The (001) surface of Fe4Co in Fmmm (9.9 Å film) was studied in DFT (PBEsol), where its largest atomic spin magnetic moment equals 2.551 μ_B.
A sheet of VPt3S4Se4 in Pm (1 layer) was studied in rVV10, where its largest atomic spin magnetic moment equals 1.089 μ_B.
Hafnium on the lanthanum site (Hf_La) (7-fold site) in X1-La2SiO5 (sublattice concentration 1/8) was studied in HSE06 hybrid DFT (remark: doubtful: the result may have an error that comes from the set-up or the analysis), where its largest atomic spin magnetic moment equals 0.085 μ_B.
Within r2SCAN-L, FeCuO3 in R-3, No. 148 (remark: not the ground state) is found to have a largest atomic spin magnetic moment of 1.782 μ_B.
Experiment gives YVO3 (Pnma) an ordered moment of 1.6 μB (distorted perovskite, below 71 K, for V, neutron scattering). Within HSE12s, YVO3 in Pnma, No. 62 is found to have a largest atomic spin magnetic moment of 1.659 μ_B.
K2AuMnBr6 in P-1, No. 2 was studied in Hartree-Fock, where its largest atomic spin magnetic moment equals 4.482 μ_B.
As measured, MnO2 (P42/mnm) has an ordered moment of 2.34 μB (rutile, for Mn, neutron scattering). beta-MnO2 in P42/mnm was studied in HSE06 hybrid DFT, where its largest atomic spin magnetic moment equals 2.514 μ_B.
Within DFT (PBEsol), the (11-20) surface plane of KIrF6 in R-3m, No. 166 (15.2 Å thick layer) is found to have a largest atomic spin magnetic moment of 1.006 μ_B.
Within r2SCAN meta-GGA, rhenium on the scandium site (Re_Sc) in wolframite-type ScTaO4 (sublattice concentration 1/4) (remark: doubtful: two programs disagree under PBEsol) is found to have a largest atomic spin magnetic moment of 1.708 μ_B.
Within MS1, the (001) surface plane of clinopyroxene NaFeGe2O6 (5.3 Å thick layer) (remark: not the ground state) is found to have a largest atomic spin magnetic moment of 4.055 μ_B.
Ba2Cu2CoO2SeS in Cmmm, No. 65 was studied in HSE06 hybrid DFT, where its largest atomic spin magnetic moment equals 2.626 μ_B.
Within DFT (PBEsol), the (10-10) surface of Fe6Co5Ni in P-3m1 (10.3 Å film) (remark: doubtful: the result may have an error that comes from the set-up or the analysis) is found to have a largest atomic spin magnetic moment of 2.925 μ_B.